[DFT-PBE] ordered BaHf0.5Zr0.5O3 (P4/mmm): volume = 14.9 Å³ per atom
[DFT-PBE] cobalt antimony sulfide (CoSbS) (P213): volume = 16.6 Å³ per atom; vs expt.: CoSbS (Pmn21): volume 17.15 Å³/atom (diffraction)
[EAM (force field)] TiCo (Pm-3m): volume = 14.2 Å³ per atom
[PBEsol+D3(BJ)] Zn3S2Se (Imm2): volume = 20.2 Å³ per atom
[GFN1-xTB (tight binding)] rock-salt silver bromide: volume = 25.1 Å³ per atom; vs expt.: volume 24.07 Å³/atom (diffraction)
[PBE+D3(BJ)] ordered BiSbSe1.5Te1.5 (Pm): volume = 29.9 Å³ per atom
[SevenNet-0 (machine-learned potential)] TiGe3O8 (Immm): volume = 10.0 Å³ per atom
[DFT-r2SCAN] ordered Sn0.25Si0.75O2 (C2): volume = 15.1 Å³ per atom
[SevenNet-l3i5 (machine-learned potential)] geikielite (MgTiO3) (R-3): volume = 10.5 Å³ per atom; vs expt.: volume 10.26 Å³/atom (diffraction)
[DFT-PBEsol] CdAlGaS4 (I-4): volume = 22.1 Å³ per atom
[Stillinger-Weber (force field)] CdHgZn3S5 (R3m): volume = 21.7 Å³ per atom
[DFT-PBE] AuCdSb (F-43m): volume = 24.8 Å³ per atom
[PET-OMat-S+D3(BJ) (machine-learned potential)] Te7Se5 (P1): volume = 29.1 Å³ per atom
[DFT-PBEsol] PbZr3O4F6 (Fm-3m): volume = 11.6 Å³ per atom
[DFT-PBEsol] PtPdGeSi (Pmn21): volume = 15.4 Å³ per atom
[DFT-r2SCAN] ordered PbHf0.5Ti0.5O3 (P4mm): volume = 13.5 Å³ per atom
[DFT-PBEsol] Ta3Ge2Si4 (C222): volume = 14.8 Å³ per atom
[DFT-PBEsol] FeCoAs2 (Pmn21): volume = 12.9 Å³ per atom
[DFT (LDA)] Sn3S2Se4 (C2/m): volume = 23.7 Å³ per atom
[DFT-PBE] Nb3VO8 (C222): volume = 11.7 Å³ per atom
[bond-order (force field)] wurtzite gallium arsenide (P63mc): volume = 22.7 Å³ per atom; vs expt.: GaAs (F-43m): volume 22.59 Å³/atom (diffraction)
[DFT-PBEsol] MgInAl10 (C2/m): volume = 17.4 Å³ per atom
[PET-OMat-S+D3(BJ) (machine-learned potential)] ordered Hg0.8Zn0.2Te (Imm2): volume = 33.7 Å³ per atom
[DFT-PBEsol] Ge4Si3C (R3m): volume = 18.8 Å³ per atom
[DFT-PBE] calcium fluoride (CaF2) (Pnma): volume = 12.9 Å³ per atom; vs expt.: CaF2 (Fm-3m): volume 13.59 Å³/atom (298 K, diffraction)
[DFT-r2SCAN] Pd2SiGe (Pmc21): volume = 15.5 Å³ per atom
[EAM (force field)] L12 Zr3Al: volume = 22.4 Å³ per atom; vs expt.: volume 21.18 Å³/atom (diffraction)
[DFT-PBE] Zn4CdSSe2Te2 (Cm): volume = 26.3 Å³ per atom
[DFT-PBEsol] ordered PtGe0.5Si0.5 (P21/m): volume = 15.6 Å³ per atom
[SevenNet-0 (machine-learned potential)] ordered Sn0.25Ge0.25Si0.5O2 (P1): volume = 16.5 Å³ per atom
[MACE-MPA-0 (machine-learned potential)] α-quartz germanium dioxide: volume = 14.4 Å³ per atom; vs expt.: volume 13.53 Å³/atom (diffraction)
[SevenNet-l3i5 (machine-learned potential)] ordered Hf0.5Zr0.5SiO4 (I-4m2): volume = 11.2 Å³ per atom